Hf4C3N (Cmmm) was studied in r2SCAN meta-GGA, where its electron-phonon coupling constant λ equals 0.327 and its electrons' mean free path at 300 K equals 13.77 nm.
AgInGa (Ima2, No. 46) (on the lattice of AgInSn) was studied in GGA-PBEsol, where its electron-phonon coupling constant λ equals 1.609 and its electrons' mean free path at 300 K equals 3.200 nm.
ordered CaGa₁.₅Al₀.₅ (Cm, No. 8) was studied in r2SCAN meta-GGA, where its electron-phonon coupling constant λ equals 0.315 and its electrons' mean free path at 300 K equals 10.06 nm.
Within r2SCAN meta-GGA, V6RhGa (Pm-3) is found to have an electron-phonon coupling constant λ of 0.758 and an electrons' mean free path at 300 K of 1.642 nm.
TaTiGe₂Si₂ (Amm2, No. 38) was studied in r2SCAN meta-GGA, where its electron-phonon coupling constant λ equals 0.531 and its electrons' mean free path at 300 K equals 5.951 nm.
Within r2SCAN meta-GGA, TaVN₂ (Pmma, No. 51) is found to have an electron-phonon coupling constant λ of 0.400 and an electrons' mean free path at 300 K of 5.732 nm.
MgAl₅ (P6̄2m, No. 189) (on the lattice of MgGa5) was studied in GGA-PBEsol, where its electron-phonon coupling constant λ equals 0.691 and its electrons' mean free path at 300 K equals 10.28 nm.
TiAl₂ (Cmcm, No. 63) (on the lattice of MoAl2) was studied in r2SCAN meta-GGA, where its electron-phonon coupling constant λ equals 0.297 and its electrons' mean free path at 300 K equals 7.422 nm.
orthorhombic osmium diboride (+1% biaxial strain in the (001) plane) was studied in r2SCAN meta-GGA, where its electron-phonon coupling constant λ equals 0.525 and its electrons' mean free path at 300 K equals 6.131 nm. In experiments on unstrained OsB2 (orthorhombic, Pmmn), the electron–phonon coupling constant is 0.41 (ceramic, by McMillan's formula, heat capacity and Tc).
MoZn (P2₁/m, No. 11) was studied in GGA-PBEsol, where its electron-phonon coupling constant λ equals 0.338 and its electrons' mean free path at 300 K equals 8.188 nm.
Within r2SCAN meta-GGA, ScPdAg (Cmcm, No. 63) (on the lattice of ScPdZn) is found to have an electron-phonon coupling constant λ of 0.342 and an electrons' mean free path at 300 K of 7.542 nm.
Within r2SCAN meta-GGA, ZrCuPdAl (F4̄3m, No. 216) is found to have an electron-phonon coupling constant λ of 0.539 and an electrons' mean free path at 300 K of 4.511 nm.
NbWCN (Amm2, No. 38) was studied in r2SCAN meta-GGA, where its electron-phonon coupling constant λ equals 0.098 and its electrons' mean free path at 300 K equals 32.64 nm.
PtCu₂Al₄ (Cmmm, No. 65) was studied in GGA-PBEsol, where its electron-phonon coupling constant λ equals 0.250 and its electrons' mean free path at 300 K equals 21.80 nm.
MgZrPdCu (F4̄3m, No. 216) was studied in r2SCAN meta-GGA, where its electron-phonon coupling constant λ equals 0.678 and its electrons' mean free path at 300 K equals 3.209 nm.
Within r2SCAN meta-GGA, Ti₂Ga (Immm, No. 71) is found to have an electron-phonon coupling constant λ of 0.229 and an electrons' mean free path at 300 K of 6.639 nm.